First-principles data

At the r2SCAN meta-GGA level, CsVSe2O8 (P321) shows a maximum spin magnetic moment on a single atom of 1.820 Bohr magnetons.
According to HSE06@PBE, ordered WSe0.25S1.75 (Cm) has a theoretical minimum direct band gap of 1.955 eV.
According to DFT-LDA, ordered InP0.25As0.75 (Pmm2) has a volume of 27 Å³/atom.
According to DFT (PBE), TaV3O8 (Pmmm) has a magnetic moment of 0.3 μB per atom.
At the DFT (PBEsol) level, Ge5C3 (P-43m) (remark: without LO-TO splitting) shows a highest phonon wavenumber at q = 0 (without LO–TO splitting) of 599 cm-1.
At the PET-MAD-S 1.6+D3(BJ) (machine-learned potential) level, indium yttrium nitride (InYN2) (R3m) shows a C44 of 25.58 GPa, a Poisson's ratio (Voigt–Reuss–Hill average) of 0.364, an isotropic aggregate VP of 5.454 km s⁻¹, a S-wave velocity of the polycrystalline material of 2.523 km s⁻¹ and a Debye temperature derived from elastic moduli of 330.0 K.
According to SCAN, Mo2W2Ge3Si5 (Amm2) (remark: doubtful: it includes the strain energy of another functional's geometry) has a heat of formation of -0.2 eV per atom.
According to PBE+D3(BJ), ZnGeN2 (zinc germanium nitride) (P-6m2) (at a pressure of 4 GPa) has a DOS within ~0.2 eV of EF of 0.320 states/eV per atom.
At the PET-OMat-S (machine-learned potential) level, Cu2O (dicopper oxide) (Pn-3m) (+3% [001]/[110] shear strain) (remark: without LO-TO splitting) shows a highest phonon wavenumber at q = 0 (without LO–TO splitting) of 629 cm-1. In experiments on unstrained Cu2O (cuprite, Pn-3m), the highest zone-centre phonon is 605 cm⁻¹ (single crystal, infrared reflectance with Kramers-Kronig transformation).
At the DFT (PBEsol) level, lithium bismuth tantalum nitride (LiBiTa2N4) (I-4m2) shows an a of 4.506 Å, a c-axis lattice parameter of 9.105 Å, a density ρ of 11.39 g/cm³ and a mean distance to the closest neighbouring atom of 2.193 Å.
According to DFT (PBE), yttrium gallium nitride (YGa5N6) (P3m1) has an electron band mass of 0.16 m₀.
According to HSE06@PBE, CaSeO4 (Cmcm) has a theoretical minimum direct band gap of 6.380 eV.
According to DFT (PBEsol), rutile stannic oxide (P4_2/mnm) (uniaxially strained by +3% along [001]) has an a of 4.722 Å, a c-axis lattice parameter of 3.313 Å, a density ρ of 6.776 g/cm³, a mean distance to the closest neighbouring atom of 2.051 Å, a d_min(O–first shell) of 2.051 Å and a largest O–ligand distance in the first coordination shell of 2.098 Å. In experiments on unstrained SnO2 (rutile, P42/mnm), a = 4.737, c = 3.186 Å (low temperature). In experiments on unstrained SnO2 (tetragonal, P42/mnm), the density is 6.9 g/cm³.
At the SevenNet-0 (machine-learned potential) level, InScSi2O7 (C2) shows a compression modulus of 150 GPa.
According to PBE+D3(BJ), titanium tin sulfide (TiSnS4) (P-3m1) has a volume of 20 Å³/atom.
According to r2SCAN meta-GGA, gallium aluminum phosphide (Ga2AlP3) (I-4m2) has a density ρ of 3.525 g/cm³, a mean distance to the closest neighbouring atom of 2.364 Å, an a of 3.863 Å, a c-axis lattice parameter of 16.37 Å and an avg. NN distance at the P site (4 neighbors) of 2.365 Å.
According to MS2, w-boron nitride (P6_3mc) (at a pressure of 4 GPa) has a theoretical band gap of 5.7 eV. As measured, BN (phase not stated) at ambient pressure has a band gap of 5.9 eV (298 K).
According to revPBE, WMoS2Se2 (Pm) (remark: doubtful) has an electron band mass of 0.59 m₀.
According to PBE+D3(BJ), GaS (gallium(II) sulfide) (R3m) (remark: without LO-TO splitting) has a highest phonon wavenumber at q = 0 (without LO–TO splitting) of 368 cm-1. Measurements on GaS (3-layer polytype, R3m) find a highest zone-centre phonon of 358.7 cm⁻¹ (nanostructure, Raman).
According to PBE0, TiO2 (titania) (P4_2/nmc) (constrained to the HfO2 lattice) has a theoretical minimum direct band gap of 4.347 eV. Measurements on unstrained TiO2 (anatase, I41/amd) find a smallest direct gap of 3.5 eV.
At the DFT (PBEsol) level, the Ni-Cu-In compound NiCuIn (P6_3/mmc) shows a DOS within ~0.2 eV of EF of 0.486 states/eV per atom.
At the r2SCAN meta-GGA level, Cs3RbBrICl2 (P4/mmm) shows a theoretical minimum direct band gap of 4.772 eV.
At the DFT (PBE) level, the Mn-Pd-Pt-Ni compound MnPdPtNi (Pmmm) shows an a of 3.709 Å, a b lattice parameter of 3.856 Å, a c-axis lattice parameter of 3.888 Å, a density ρ of 12.40 g/cm³, a mean distance to the closest neighbouring atom of 2.675 Å and a d_min(Pt–first shell) of 2.675 Å.
At the DFT (PBEsol) level, Ti2CAl (R-3m) (at a pressure of 2 GPa) shows a DOS within ~0.2 eV of EF of 0.369 states/eV per atom and an average Fermi velocity of 3.785 10⁵ m/s.